Computed values

| Formula | Space group | System | measured | Method | Calculated direct gap Eg,dir [eV] |
|---|---|---|---|---|---|
| InGaSe2 | P-3m1 | sheet, 1 layer | - | HSE06@PBE | 2.462 |
| TaNbMo₂O₁₁ | R3m | - | - | PBE+D3(BJ) | 2.412 |
| ScNbN₂Br₂ | Pmm2 | atomically thin sheet, 2L | - | hybrid DFT (HSE06) | 0.724 |
| Ge₄H | - | atomically thin sheet, outermost H replaced by Br | - | hybrid DFT (HSE06) | 0.906 |
| silver chloride | P6₃mc | - | AgCl (phase not stated): smallest direct gap 5.46 eV (4.2 K, exciton peak plus binding energy, optical absorption) | rSCAN | 1.531 |
| demicheleite-(I) (bismuth sulfoiodide) | Pnma | (010) surface, 8.4 Å thick layer | bulk BiSI (Pnma): smallest direct gap 1.63 eV (room-temperature photoluminescence peak) | LAK | 2.548 |
| ordered AlAs₀.₂₅Sb₀.₇₅ | R3m | (112̄0) surface, 6.4 Å thick layer | - | PBE+D3(BJ) | 0.204 |
| zinc-blende magnesium selenide | F4̄3m | (110) surface, 12.6 Å thick layer | bulk MgSe (zincblende, F-43m): band gap 4.0 eV | HSE06@PBE | 3.668 |
| ordered K₀.₅Na₀.₅H | - | thin (110)-oriented layer, approx. thickness: 10 Å, orientation: {100} (parent cubic basis), substitution: Rb for outermost K | - | HSE06@PBE | 3.485 |
| Ag₂ZnSnO₄ | C2/m | - | - | hybrid DFT (HSE06) | 1.999 |
| magnesium telluride | P6₃mc | (101̄0) surface, 8.0 Å thick layer | bulk MgTe (zincblende, F-43m): band gap 3.4 eV (direct, low temperature) | PBE0@PBE | 3.514 |
| rutile ZnF2 | P42/mnm | (110) surface, 13.6 Å film | bulk ZnF2 (P42/mnm): band gap 7.0 eV | DFT (PBEsol) | 3.098 |